formula & symmetry & system & functional & remark & result & measured \\
\hline
Li3MgRu4Zn4 & Cm & - & HSE06 & - & density of electronic states g(E) within roughly 0.4 eV on either side of the Fermi level 0.315 states/eV per atom & - \\
PbHfS3 & R-3 & under +2.25% shear between [11-20] and [0001] & r2SCAN & - & strain energy per atom 0.847 meV/atom; shear stress σs 0.481 GPa & - \\
HfSeHBr & R3m & - & LDA & - & atomic volume 17.6 Å³ per atom & - \\
Nb5MoCo4 & P4/mmm & - & r2SCAN & - & atomic volume 14.6 Å³ per atom & - \\
Au5Zn3 & P4/mmm & - & LDA & - & density of electronic states g(E) within roughly 0.2 eV on either side of the Fermi level 0.234 states/eV per atom & - \\
Mg2CoZn3 & R-3m & - & MACE-MPA-0 (machine-learned potential) & - & atomic volume 15.4 Å³ per atom & - \\
Ag & - & (111) plane strained biaxially by +1.5% & MS-PBEl & - & density of electronic states g(E) within roughly 0.2 eV on either side of the Fermi level 0.266 states/eV per atom; average vF 14.25 10⁵ m/s & - \\
In5AlAs6 & Pm & - & PBEsol & - & E_form -0.23 eV atom⁻¹ & - \\
C16H8N2 & P-1 & - & r²SCAN+D3(BJ) & - & atomic volume 10.1 Å³ per atom & volume = 10.40 Å³/atom (293 K, diffraction) \\
C40 VSi2 & P6222 & +1% biaxial strain in the (11-20) plane & LDA & - & density of electronic states g(E) within roughly 0.2 eV on either side of the Fermi level 0.601 states/eV per atom & - \\
Ti7Te & Fm-3m & keeping the Zr7Te lattice & MACE-MPA-0 (machine-learned potential) & - & bulk modulus B0 14 GPa & - \\
AuSi4Sb2 & C2/m & (001) plane strained biaxially by -1% & HSE06 & - & theoretical electronic band gap 0.00 eV & - \\
EuNiPb3 & I4mm & - & r2SCAN & doubtful: it includes the strain energy of another functional's geometry & E_form -0.30 eV atom⁻¹ & - \\
TiNiCo2 & P4/mmm & - & PBEsol+DMFT & - & largest persistent d-electron local moment in the paramagnet 0.366 Bohr magnetons; instantaneous d-shell moment (maximum over sites) 1.617 Bohr magnetons; effective mass enhancement 1.636 & - \\
TiNbN2 & P4/mmm & (001) plane strained biaxially by +1.6% & PBEsol & - & density of electronic states g(E) within roughly 0.2 eV on either side of the Fermi level 0.468 states/eV per atom; average vF 7.842 10⁵ m/s; mean in-plane stress σ∥ (positive = tensile) 11.24 GPa & - \\
CaCu2In & R-3m & - & HSE06 & - & bulk modulus B0 45 GPa & - \\
YIn3N4 & Pm-3m & - & PBEsol & - & density of electronic states g(E) within roughly 0.2 eV on either side of the Fermi level 0.097 states/eV per atom; arithmetic mean of the Voigt and Reuss shear moduli 104.8 GPa; polycrystalline Young's modulus (Hill) 260.9 GPa; C11 291.0 GPa; C12 110.8 GPa; C44 115.9 GPa & - \\
TiNb2AlC2 & P63/mmc & - & SOGGA & - & E_form -0.73 eV atom⁻¹ & - \\
Pb3CdSSe3 & Imm2 & uniaxially strained by -1% along [100] & r2SCAN & doubtful & CBM effective mass 0.43 m_0 & - \\
Be3CdZn3S7 & R3m & - & PET-OMAD-S (machine-learned potential) & - & E_form -0.85 eV atom⁻¹ & - \\
Cs2SnBrCl3I2 & Aem2 & - & r2SCAN & - & CBM effective mass 0.44 m_0 & - \\
Cu4ZnCdSn2S8 & C2 & -1% biaxial strain in the (001) plane & r2SCAN & - & theoretical minimum direct energy gap 0.406 eV & - \\
K3MnCl5 & I4/mcm & - & HISS & - & bulk modulus B0 14 GPa & - \\
Sc4CAs2 & I4/mmm & keeping the Sc4CSb2 lattice & WC & - & density of electronic states g(E) within roughly 0.2 eV on either side of the Fermi level 0.941 states/eV per atom & - \\